4H-silver, +2.4% uniaxial strain along [11-20] by DFT-r2SCAN -> mean density of states in a window of roughly ±0.2 eV centred on E_F 0.266 states/eV per atom, ⟨v_F⟩ 14.13 10⁵ m/s, energy difference ΔE with respect to the unstrained lattice 2.880 meV per atom, uniaxial stress (+ tensile, − compressive) 1.945 GPa
Cd2SiGeN4 (I-4) by DFT-r2SCAN -> volume 12.4 Å3/atom
Cd2Pb2S3Te (Cm), -0.8% uniaxial strain along [010] by DFT-HSE06 -> maximum distance from Te to its first-shell neighbors 3.459 Å, average Poisson strain 0.318 %
Ti2Si (P-62m) by DFT-r2SCAN -> enthalpy of formation -0.72 eV per atom
AlCo2Hf (I4/mmm) by DFT-r2SCAN -> a-axis lattice constant 4.245 Å, unit-cell parameter c 5.997 Å, mass density 9.939 g/cm^3, mean nearest-neighbour distance 2.598 Å, mean separation ⟨d⟩ between aluminum and its 8 closest neighbors 2.598 Å
antiperovskite Ba3SnO (Pm-3m) by DFT-r2SCAN -> volume 32.7 Å3/atom; vs experimental value: volume = 32.34 Å³/atom (diffraction)
AuIr3 (R-3m) by DFT-PBEsol -> lowest Γ-point phonon frequency excluding acoustic modes (imaginary reported as negative) 61.35 1/cm
Zn2Cd2MgO5 (Imm2) by DFT-r2SCAN (remark: without LO-TO splitting) -> highest optical phonon frequency at Γ 584 1/cm
AgMgCl3 (P-31m) by DFT-r2SCAN -> CBM effective mass 0.48 m0
Au2Cr (P63/mmc) by PBEsol+SOC (remark: not the ground state) -> mean density of states in a window of roughly ±0.2 eV centred on E_F 0.935 states/eV per atom, maximum local spin moment 3.283 μ_B, largest orbital moment magnitude on any atom 0.029 μ_B
Bi2CeLi3 (P-3m1), +0.75% biaxial strain in the (10-10) plane by PET-OMat-S (machine-learned potential) (remark: without LO-TO splitting) -> highest optical phonon frequency at Γ 343 1/cm
zinc telluride (ZnTe), +3% shear strain between [110] and [001] by DFT-r2SCAN -> energy difference ΔE with respect to the unstrained lattice 2.701 meV per atom, τ_shear 1.010 GPa
Ga3CuP2Se2 (P-4m2) by DFT-r2SCAN -> enthalpy of formation -0.54 eV per atom
Sc3YS6 (Cm) by DFT (LDA) (remark: doubtful: it includes the strain energy of another functional's geometry) -> excess enthalpy over a mechanical mixture of P-3m1 Sc2S3 and P-3m1 Y2S3 14.41 meV per atom
Zn2Hg3Te5 (Imm2) by DFT-PBEsol (remark: without LO-TO splitting) -> highest optical phonon frequency at Γ 178 1/cm
Pd2LaBaSb2 (P-3m1) by DFT-r2SCAN (remark: without LO-TO splitting) -> highest optical phonon frequency at Γ 182 1/cm
Be3Ba3As2PH3 (R3) by DFT-PBEsol -> static dielectric constant ε_0 14.7
1T-hafnium diselenide (P-3m1), -0.8% uniaxial strain along [1-100] by r²SCAN+D3(BJ) -> lowest Γ-point phonon frequency excluding acoustic modes (imaginary reported as negative) 104.3 1/cm
Mg6TeS5 (Cm) by r²SCAN+D4 -> mean clamped-ion dielectric constant 4.035, polarization-averaged long-wavelength refractive index 2.009
Mn2CaNP (Cmcm) by DFT-HSE06 -> maximum local spin moment 2.841 μ_B
V3Ge (P4/mmm) by PET-OMAD-S (machine-learned potential) -> enthalpy of formation -0.28 eV per atom; vs experimental value: V3Ge (cubic, Pm-3n): formation enthalpy = -141.2 kJ/mol, or -0.3659 eV/atom (298 K)
AgRh2Ru (P3m1) by DFT-r2SCAN -> volume 14.5 Å3/atom
Pb3SiGe4 (Pmm2) by DFT-HSE06 -> mean density of states in a window of roughly ±0.4 eV centred on E_F 0.156 states/eV per atom, excess enthalpy over a mechanical mixture of Pmm2 Pb3Ge5 and Pmm2 Pb3Si5 2.821 meV per atom
AlHf4B2Te (P-6m2) by DFT-HSE06 (remark: doubtful: it includes the strain energy of another functional's geometry) -> enthalpy of formation -0.63 eV per atom
Al2CaC2 (P-3m1) by r²SCAN+D3(BJ) -> enthalpy of formation -0.40 eV per atom
La3Ca3As2PS3 (Cm) by DFT-HSE06 -> calculated E_gap 1.29 eV
wurtzite BeO (P63mc), +1% biaxial strain in the (10-10) plane by WC -> calculated minimum direct band gap 7.354 eV; vs experimental value: unstrained BeO (wurtzite, P63mc): band gap = 10.6 eV
Y3GaAlN5 (R3m) by DFT-r2SCAN -> calculated E_gap 1.85 eV
D022 Ni3W, at 5 GPa by DFT-PBEsol (remark: without LO-TO splitting) -> highest optical phonon frequency at Γ 279 1/cm
Au2RuAg (I-4m2) by HSE12s (remark: doubtful: the run may have ended in a false, metastable or unconverged electronic or spin state; without LO-TO splitting) -> highest optical phonon frequency at Γ 186 1/cm
AlAuSe2 (R-3m), on the lattice of AuAlS2 by SCAN -> calculated E_gap 1.18 eV
La4Se3SCl4 (Pm), +1.2% biaxial strain in the (001) plane by DFT-PBEsol -> energy difference ΔE with respect to the unstrained lattice 2.544 meV per atom, average in-plane stress (tensile positive) 1.396 GPa